DFT results

tetragonal ZrPd8 (space group I4/mmm), 2 GPa by GFN1-xTB (tight binding) -> cell volume per atom 16.3 Å3/atom
TaTiSi (space group P-62m) by PET-OMat-S (machine-learned potential) -> cell volume per atom 15.8 Å3/atom
hexagonal strontium chloride (space group P63/mmc) by SevenNet-l3i5 (machine-learned potential) -> cell volume per atom 26.1 Å3/atom; vs observed: SrCl2 (Fm-3m): volume 28.30 Å³/atom (diffraction)
TaNbMo8 (space group P4/m) by CHGNet 0.3.0 (machine-learned potential) -> cell volume per atom 16.3 Å3/atom
cubic Cs2RbAsF6 (space group Fm-3m) by PBEsol -> cell volume per atom 20.7 Å3/atom
orthorhombic WZrSe4 (space group Cmm2) by r2SCAN+rVV10 -> cell volume per atom 23.2 Å3/atom
tetragonal LaIr2Zn2 (space group I4/mmm) by MACE-MPA-0 (machine-learned potential) -> cell volume per atom 19.3 Å3/atom
hexagonal ZrAgSn (space group P-62m) by PET-MAD-S 1.6 (machine-learned potential) -> cell volume per atom 20.5 Å3/atom
orthorhombic TiZr2C2 (space group Immm) by r2SCAN -> cell volume per atom 14.4 Å3/atom
monoclinic C28H22O2S4 (space group P21/c), 1.5 GPa by rVV10 -> cell volume per atom 9.7 Å3/atom; vs observed: C28H22O2S4 (P21/c) at ambient pressure: volume 10.96 Å³/atom (173 K, diffraction)
tetragonal Ba2MgMoO6 (space group P4/mmm), P4/mmm configuration, 67% heteroatomic pairs by r2SCAN -> cell volume per atom 13.5 Å3/atom
Sr4PdAu3 (space group Pmm2), -0.75% uniaxial strain along [001] by r2SCAN -> cell volume per atom 28.9 Å3/atom
orthorhombic Cd5ZnSe5Te (space group Pmm2) by SevenNet-l3i5 (machine-learned potential) -> cell volume per atom 29.8 Å3/atom
monoclinic C4H8CuN2O4 (space group P21/c), 6 GPa by r2SCAN+D3(BJ) -> cell volume per atom 6.8 Å3/atom; vs observed: C4H8CuN2O4 (P21/c) at ambient pressure: volume 8.43 Å³/atom (298 K, diffraction)
trigonal MgMoF6 (space group P-31c), +1.6% biaxial strain parallel to (0001) by HSE06 -> cell volume per atom 13.6 Å3/atom
C7H6ClNO4S (space group P-1), -1% uniaxial strain along [001] by r2SCAN+D3(BJ) -> cell volume per atom 10.8 Å3/atom; vs observed: unstrained C7H6ClNO4S (P-1): volume 11.39 Å³/atom (298 K, diffraction)
trigonal ordered Ga0.625Al0.375Se0.625S0.375 (space group P3m1), 4.5 GPa by rev-vdW-DF2 -> cell volume per atom 21.4 Å3/atom
monoclinic germanium (space group C2/m) by r2SCAN -> cell volume per atom 23.8 Å3/atom; vs observed: Ge (Fd-3m): volume 22.63 Å³/atom (diffraction)
Pb3Au2Hg2Sb4 (space group P-3m1) by PBEsol -> cell volume per atom 27.3 Å3/atom
orthorhombic Hf2NbTl (space group Cmcm) by PET-OMat-S (machine-learned potential) -> cell volume per atom 21.1 Å3/atom
tetragonal barium tungstate (space group I41/amd) by r2SCAN -> cell volume per atom 19.3 Å3/atom
tetragonal Y2Fe2O5 (space group P42/m) by r2SCAN (remark: doubtful) -> cell volume per atom 12.3 Å3/atom
tetragonal ordered Mo0.5W0.5O3 (space group P4mm), under uniaxial strain of -1.6% in the [110] direction by r2SCAN -> cell volume per atom 14.0 Å3/atom
tetragonal ordered Cs1.5Rb0.5O (space group P-4m2) by HSE06 -> cell volume per atom 29.8 Å3/atom